Calculated properties

Calculations on ordered Hf$_{0.5}$Ti$_{0.5}$O$_2$ (No. 115) with DFT (PBE) yield a calculated energy gap of 2.4 eV. Experiment gives Hf0.5Ti0.5O2 (orthorhombic, Pbcn) an optical gap of 3.42 eV (film, annealed, indirect allowed transition, XPS Hf:Ti 0.38:0.62, optical absorption).
Calculations on boron antimonide (No. 216) with DFT (PBEsol) yield a calculated energy gap of 0.7 eV.
Calculations on chalcopyrite silver thiogallate (No. 122) (ε$_{biax}$ = +2% in the (001) plane, all other strains zero) with HSE06@PBE yield a calculated energy gap of 2.0 eV. Measurements on unstrained AgGaS2 (I-42d) find a band gap of 2.7 eV (77 K, photoluminescence excitation).
With HSE03, we obtain for InSc$_2$N$_3$ (No. 139) (ε$_{biax}$ = -1.5% in the (001) plane, all other strains zero) a calculated energy gap of 1.3 eV.
With DFT (PBEsol), we obtain for ordered Si$_{0.25}$Ge$_{0.75}$O$_2$ (No. 5) (uniaxial [100] strain of +2%) a calculated energy gap of 3.7 eV.
With DFT (PBEsol), we obtain for ferrous fluoride (No. 136) (uniaxial [110] strain of +2%) (remark: not the ground state) a calculated energy gap of 0.0 eV.
Calculations on Al$_2$YLaO$_6$ (No. 121) (+3% (100) biaxial strain) with PBE0@PBE yield a calculated energy gap of 5.9 eV.
Calculations on Pt$_6$MoNb (No. 187) (uniaxial [0001] strain of -2%) with r2SCAN+rVV10 yield a calculated energy gap of 0.0 eV.
Calculations on ordered NiGe$_{0.5}$Si$_{0.5}$ (No. 11) (+1% (001) biaxial strain) with optB88-vdW yield a calculated energy gap of 0.0 eV.
With WC, we obtain for Cu3Co (Imm2) a calculated energy gap of 0.0 eV.
Calculations on InGaN2 (Cm) (+1.8% shear strain between [100] and [010]) with PBE+D3(BJ) yield a calculated energy gap of 0.4 eV. Experiment gives In0.5Ga0.5N (alloy, wurtzite, P63mc) a band gap of 1.75 eV (film, 295 K, optical absorption).
Calculations on ordered Cd$_{0.75}$Zn$_{0.25}$Se (No. 4) with PBE+D3 yield a calculated energy gap of 0.7 eV.
Calculations on cubic dititanium carbide (+1% (001) biaxial strain) with DFT-LDA yield a calculated energy gap of 0.0 eV.
With AM05, we obtain for Ca3PCl3 (Pm-3m) (on the lattice of Ca3AsCl3) a calculated energy gap of 1.9 eV.
Calculations on an isolated sheet of hafnium diselenide (biaxial in-plane strain ε = +0.8%) with HSE06@PBE yield a calculated energy gap of 1.4 eV.
Calculations on ZrPtP2Br2 (Pm) with PBE+D3(BJ) (remark: doubtful: the gap is so narrow that the bands may be crossed or inverted) yield a calculated energy gap of 0.1 eV.
Calculations on ordered NbS$_{1.5}$Se$_{0.5}$ (No. 6) with vdW-DF2 yield a calculated energy gap of 0.0 eV.
Calculations on tetragonal perovskite BTO (+2% (110) biaxial strain) with BLYP (remark: doubtful: it relaxed to a cell whose proportions differ from the given one's by over 8%) yield a calculated energy gap of 1.7 eV. Experimentally, unstrained BaTiO3 (perovskite, P4mm) has a band gap of 3.3 eV (approximate).
With DFT (PBEsol), we obtain for an isolated sheet of Mo$_3$Se$_5$Te a calculated energy gap of 1.5 eV.
Calculations on CoScTe (No. 216) with DFT (PBE) yield a calculated energy gap of 0.9 eV.
With DFT-LDA, we obtain for Mo4Se7Te (Cm) (+1% uniaxial strain along [001]) a calculated energy gap of 0.7 eV.
Calculations on ordered HgSe$_{0.25}$Te$_{0.75}$ (No. 160) with r2SCAN+D3(BJ) yield a calculated energy gap of 0.0 eV.
Calculations on Al$_2$Cu$_2$Sn$_2$Au$_3$ (No. 156) with r2SCAN meta-GGA yield a calculated energy gap of 0.0 eV.
Calculations on ordered GaP$_{0.6}$As$_{0.4}$ (No. 160) (-2.25% (0001) biaxial strain) with vdW-DF2 (remark: doubtful: the gap is so narrow that the bands may be crossed or inverted) yield a calculated energy gap of 0.0 eV. Experiment gives unstrained GaP0.6As0.4 (alloy, F-43m) a band gap of 2.1 eV (300 K).